Calculated properties

Within r2SCAN, orthorhombic CrNiO4 [Cmcm, no. 63] is found to have a volume per atom of 11 Å^3/atom. Measurements on it find a volume of 11.57 Å³/atom (diffraction).
Within r²SCAN+rVV10, orthorhombic Pb3BaTe4 [Cmmm, no. 65] is found to have a volume per atom of 36 Å^3/atom.
tetragonal AlCuGeSe4 [I-4, no. 82] was studied in r²SCAN+rVV10, where its volume per atom equals 23 Å^3/atom.
monoclinic InBiS2 [P2_1/m, no. 11] was studied in HSE06, where its volume per atom equals 27 Å^3/atom.
tetragonal HfTe4 [P4/mcc, no. 124] was studied in r2SCAN, where its volume per atom equals 32 Å^3/atom.
Within HSE06, tetragonal CuLaOTe [P4/nmm, no. 129] is found to have a volume per atom of 21 Å^3/atom.
Within r²SCAN+rVV10, tetragonal CoSrSi [P4/nmm, no. 129] is found to have a volume per atom of 22 Å^3/atom.
Within r²SCAN+rVV10, tetragonal AlHf2 [I4/mcm, no. 140] is found to have a volume per atom of 20 Å^3/atom.